DFT results

## ordered ZnS0.5Te0.25Se0.25 (space group I-42m, tetragonal)
PET-OMAD-S (machine-learned potential) results
volume per atom: 22.0 A^3/atom

## ordered ZnS0.5Te0.5 (space group P3m1, trigonal)
Stillinger-Weber (force field) results
volume per atom: 24.3 A^3/atom

## ZnSiN2 (space group P3m1, trigonal)
PET-MAD-S 1.6 (machine-learned potential) results
volume per atom: 10.4 A^3/atom

## PdPtAu2 (space group P-6m2, hexagonal), 1/1 superlattice
PET-OMat-S (machine-learned potential) results
volume per atom: 16.7 A^3/atom

## ordered Cd0.5Mg0.5Se0.25Te0.75 (space group Pmm2, orthorhombic)
PET-OMat-S (machine-learned potential) results
volume per atom: 33.5 A^3/atom

## MnAs (space group P63/mmc, hexagonal)
PBEsol results
volume per atom: 14.8 A^3/atom
experiment: MnAs (Pnma): volume = 16.73 Å³/atom (diffraction)

## ordered In0.5Al0.5Sb0.5As0.5 (space group Pmm2, orthorhombic)
SevenNet-0 (machine-learned potential) results
volume per atom: 29.6 A^3/atom

## PtAg2Au2 (space group P2/m, monoclinic), 1/1 superlattice
EAM (force field) results
volume per atom: 16.3 A^3/atom